r2SCAN+rVV10 predicts that orthorhombic Pb23HgO24 in Amm2 has an average volume per atom of 19.8 Å³/atom.
r²SCAN predicts that tetragonal RbK3Li12Si4O16 in I4/m has an average volume per atom of 10.9 Å³/atom.
r2SCAN+rVV10 gives trigonal CaGe2 in P-3m1 an average volume per atom of 22.7 Å³/atom.
HSE06+D3 gives Pb15ZnO16 in Cm an average volume per atom of 18.4 Å³/atom.
r2SCAN+rVV10 predicts that tetragonal Li5Sn2Bi in I4/mmm has an average volume per atom of 19.7 Å³/atom.
HSE06 predicts that cubic KTaO3 has an average volume per atom of 12.7 Å³/atom. As measured, KTaO3 (Pm-3m) has a volume of 12.69 Å³/atom (298 K, diffraction).
r2SCAN+rVV10 predicts that hexagonal ErInO3 in P63cm has an average volume per atom of 13.6 Å³/atom.
r2SCAN+rVV10 gives orthorhombic Tb(SeO3)Cl in Pnma an average volume per atom of 18.2 Å³/atom.